DFT results

Within r2SCAN, In$_6$Rh$_4$Sc$_3$Zr$_3$ (space group Amm2) (at 4 gigapascals) is found to have a unit cell dimension a of 6.560 Å, a b lattice parameter of 12.77 Å, a unit-cell parameter c of 7.372 Å, a ρ of 8.116 g cm⁻³, an average nearest-neighbour interatomic distance of 2.801 Å and a distance from scandium to the closest atom in its first coordination shell of 2.745 Å.
Within vdW-DF2, wolframite indium tantalate (space group P2/c) (ε_[100] = -2%, uniaxial) (remark: doubtful) is found to have a directional harmonic mean hole mass ⟨1/m$_h$*⟩⁻¹ of 2.173 m₀.
Within PET-OMat-S (machine-learned potential), GeNiRhSi$_3$ (space group P2$_1$/m) is found to have a shear modulus (VRH average) of 22.87 GPa, a Young's modulus E in the Hill approximation of 65.04 GPa, a maximum phonon frequency at Γ (simulation cell) of 357.5 1/cm, a relative energy vs. Pm ordering of -1.320 meV/atom, a ν$_{VRH}$ of 0.422 and a longitudinal wave speed c$_L$ in a polycrystal of 5.349 km/s.
Within PBEsol, Co$_4$Ni$_3$Ru (space group P2/m) is found to have a formation energy of 0.08 eV/atom.
GePtSn$_2$Sr (space group I4mm) was studied in HSE06, where its density of states within about 0.2 eV of the Fermi energy equals 0.219 states/eV per atom, its shear modulus (VRH average) equals 35.90 GPa, its Young's modulus E in the Hill approximation equals 92.95 GPa, its single-crystal elastic constant C11 equals 124.5 GPa, its single-crystal elastic constant C12 equals 40.31 GPa and its single-crystal elastic constant C13 equals 56.20 GPa.
Al$_2$As$_3$Ga (space group P3m1) was studied in PET-OMat-S (machine-learned potential), where its shear modulus (VRH average) equals 39.59 GPa, its Young's modulus E in the Hill approximation equals 98.52 GPa, its single-crystal elastic constant C11 equals 122.0 GPa, its single-crystal elastic constant C12 equals 43.09 GPa, its single-crystal elastic constant C13 equals 27.48 GPa and its single-crystal elastic constant C33 equals 137.6 GPa.
Ge2Bi2Te5 (space group Cm) was studied in r2SCAN (remark: doubtful: the gap is so narrow that the bands may be inverted), where its directional harmonic mean hole mass ⟨1/m$_h$*⟩⁻¹ equals 0.282 m₀.
Be$_2$Pb$_3$S$_5$ (space group C2/m) was studied in SevenNet-l3i5 (machine-learned potential), where its formation energy equals -0.46 eV/atom.
Within LDA, Cd$_3$Hg$_2$Te$_6$Zn (space group Cm) (remark: doubtful: the gap is so narrow that the bands may be crossed or inverted) is found to have a calculated band gap E$_g$ of 0.10 eV.
Within PET-MAD-S 1.6 (machine-learned potential), SrCaCuP2 (space group Cmc21) is found to have a formation energy of -0.99 eV/atom.
Within HSE06, α-strontium aluminate (-1.5% biaxial strain parallel to (100)) is found to have a calculated band gap E$_g$ of 6.05 eV. Measurements on unstrained SrAl2O4 (P21) find an optical gap of 6.5 eV (onset of fundamental absorption in VUV spectra).
Within PBEsol, rutile vanadium dioxide (space group P4$_2$/mnm) ([110]–[001] shear strain: +0.75%) is found to have a magnetic moment per atom of 0.33 Bohr magnetons per atom.
Within r2SCAN, NbTaIr6 (space group P-6m2) is found to have a formation energy of -0.71 eV/atom.
FeGa (space group Pm$\bar{3}$m) was studied in LAK (remark: doubtful: it relaxed to a cell whose proportions differ from the given one's by over 8%), where its formation energy equals 0.13 eV/atom.
Pd2B (space group Pnnm) (+1.5% biaxial strain in the (001) plane) was studied in PBEsol, where its V/N equals 12.6 Å3/atom. As measured, unstrained Pd2B (Pnnm) has a volume of 12.47 Å³/atom (diffraction).
Within HSE06, NiPt$_7$ (space group Fm$\bar{3}$m) (remark: doubtful) is found to have a shear modulus (VRH average) of 83.15 GPa, a Young's modulus E in the Hill approximation of 226.9 GPa, a single-crystal elastic constant C11 of 350.7 GPa, a single-crystal elastic constant C12 of 242.5 GPa, a single-crystal elastic constant C44 of 110.9 GPa and a ν$_{VRH}$ of 0.364.
Ca$_2$Ga$_3$Hg$_4$Mg (space group P$\bar{4}$m2) was studied in PET-OMat-S (machine-learned potential), where its V/N equals 24.0 Å3/atom.
Within PBEsol, AgGaLa (space group P6$_3$/mmc) is found to have a formation energy of -0.47 eV/atom.
BeCd$_6$Te$_7$ (space group R3) was studied in PET-OMAD-S+D3(BJ) (machine-learned potential), where its shear modulus (VRH average) equals 14.81 GPa, its Young's modulus E in the Hill approximation equals 40.22 GPa, its single-crystal elastic constant C11 equals 70.58 GPa, its single-crystal elastic constant C12 equals 36.38 GPa, its single-crystal elastic constant C13 equals 33.45 GPa and its single-crystal elastic constant C33 equals 76.38 GPa.
C$_4$H$_6$N$_4$O$_4$ (space group R$\bar{3}$) (at 6 gigapascals) was studied in r²SCAN+D3(BJ) (remark: without LO-TO splitting), where its top zone-centre optical mode equals 3537 1/cm.
Within rev-vdW-DF2, SO$_2$ (sulfur(IV) oxide) (space group Aea2) (ε_[010] = -1%, uniaxial) is found to have a m$_e$* of 2.49 m₀.
Within vdW-DF-cx, IrPbRhSc$_3$ (space group P4mm) is found to have a calculated band gap E$_g$ of 0.00 eV.
PbSnTe$_2$ (space group P4/mmm) was studied in LAK, where its V/N equals 36.3 Å3/atom.
C4N5O3 (space group P-1) (at 4.5 GPa) was studied in r²SCAN+D4, where its density of states within about 0.4 eV of the Fermi energy equals 0.191 states/eV per atom.